First-principles data

InGaZnO4 (R3m), +1.5% uniaxial strain along [0001] | GGA-PBE | theoretical E_gap: 1.29 eV; vs lab value: unstrained InGaZnO4 (R-3m): band gap = 3.27 eV (powder, optical gap)
Ta3VO10 (Pm), at 2 GPa | GGA-PBEsol | mean atomic volume: 11.6 Å³ per atom
monoclinic CsGeI3 (P2_1/m, No. 11) | GGA-PBEsol | mean atomic volume: 41.8 Å³ per atom; vs lab value: CsGeI3 (R3m): volume = 42.79 Å³/atom (293 K, diffraction)
orthorhombic PbSiGe6 (Amm2, No. 38), ε_[010] = +0.8%, uniaxial | PBEsol+D3 | theoretical E_gap: 0.00 eV
rhombohedral Hf2CSi (R-3m, No. 166), biaxial ε_∥ = -2%, (0001) plane | GGA-PBE | average in-plane normal stress (+ tensile, − compressive): -5.219 GPa
HfSnSeS3, atomically thin sheet, +0.8% in-plane uniaxial strain perpendicular to the shortest lattice vector | GGA-PBE | theoretical E_gap: 0.28 eV
In2PAs (P3m1) | PBE+D3 (remark: without LO-TO splitting) | top zone-centre optical mode: 298 cm^-1
α-cristobalite-like CO2 (P41212) | GGA-PBE | G_VRH: 134.5 GPa | E_Hill: 298.1 GPa | elastic stiffness constant C11: 327.9 GPa | elastic stiffness constant C12: 23.32 GPa | elastic stiffness constant C13: 59.19 GPa | elastic stiffness constant C33: 213.6 GPa; vs lab value: CO2 (solid, Pa-3): Young's modulus = 13.12 GPa (80 K)